DFT results

1. Mo5SiB2 (I4/mcm): DFT-r2SCAN bulk modulus B_0 285 GPa [measured: bulk modulus = 277 GPa (single crystal, isotropic average of single-crystal elastic constants)]
2. Ca2BeAsP (Cmc21): r2SCAN+rVV10 shear modulus of elasticity 34 GPa, E-modulus 84 GPa